Simulation summary

[r2SCAN+rVV10] γ-CsPbI3 in Pnma: calculated band gap = 2.06 eV
[r2SCAN+rVV10] Ga1 O3 Si1 in C2/c: calculated band gap = 3.50 eV
[HSE] Au3 Sb4 Y3 in I-43d: calculated band gap = 0.98 eV
[HSE] As2 Mn1 S4 in C2/m: calculated band gap = 1.59 eV
[HSE] Ag2W2O7 in P-1: calculated band gap = 2.86 eV
[r2SCAN+rVV10] gallium arsenide: calculated band gap = 0.98 eV [measured: band gap 1.43 eV (zincblende)]
[r2SCANh] B6 Ca1 O18 Sn1 Sr6 in R-3: calculated band gap = 5.75 eV
[HSEsol] As1 Cd1 P1 in I212121: calculated band gap = 1.16 eV
[HSE] Ge4Se3S in Pmn21: calculated band gap = 0.95 eV [measured: GeS0.25Se0.75 (alloy, Pnma): band gap 1.27 eV (nanostructure, diffuse reflectance)]
[HSE] ordered Ba0.5Ca0.5ZrO3 in Imm2: calculated band gap = 5.25 eV
[r2SCANh] defect chalcopyrite mercury thiogallate: calculated band gap = 2.68 eV [measured: band gap 2.84 eV]
[HSE] Ag2 Se4 W1 in I-42m: calculated band gap = 1.69 eV
[r2SCANh] Be1 Hg1 Se2 in I-42d: calculated band gap = 1.92 eV
[r²SCAN] alpha-NbO2 in I41/a: calculated band gap = 0.71 eV [measured: band gap 0.88 eV]
[HSE] lutetium molybdate in Pbcn: calculated band gap = 5.61 eV
[r²SCAN] Zr2NTe in R3m: calculated band gap = 0.00 eV
[evGW0] orthorhombic magnesium silicon nitride: calculated band gap = 6.48 eV [measured: band gap 5.6 eV (X-ray emission and absorption)]
[DD-r2SCANH with spin-orbit coupling] aluminate sodalite Cd4Al6O12Te: calculated band gap = 5.06 eV
[r²SCAN] B3 Nb1 Zr1 in Cmcm: calculated band gap = 0.00 eV
[r²SCAN] Au1 Sn3 Tl2 in Cm: calculated band gap = 0.00 eV
[HSE] ordered MoSe1.5S0.5 in P3m1: calculated band gap = 1.22 eV
[r2SCANh] ordered Ba0.5Sr0.5O in R-3m: calculated band gap = 3.80 eV
[HSE] Na3Mg2SbS6 in C2/m: calculated band gap = 2.11 eV
[HSE] La1 Nb3 O12 Sr3 in R3: calculated band gap = 4.73 eV
[r²SCAN] Ga1 Mn1 O5 Y1 in Pbam: calculated band gap = 2.24 eV
[r2SCAN+rVV10] RbSeO2F in P21/m: calculated band gap = 3.82 eV
[DD-r2SCANH with spin-orbit coupling] monoclinic Lu2O3 in C2/m: calculated band gap = 6.72 eV [measured: Lu2O3 (Ia-3): band gap 5.79 eV (optical spectra)]
[HSE] Be3 F9 K1 Zn1 in P-6c2: calculated band gap = 8.82 eV
[HSE] Ca3SbBO3 in P63/mmc: calculated band gap = 2.90 eV
[HSE] Al2 Ca2 O9 Sn2 in Pbcn: calculated band gap = 4.84 eV
[r²SCAN] Ge1 O6 Pb1 Te1 in P312: calculated band gap = 2.72 eV
[r2SCAN+rVV10] Br1 Mo3 Te3 in R-3: calculated band gap = 0.00 eV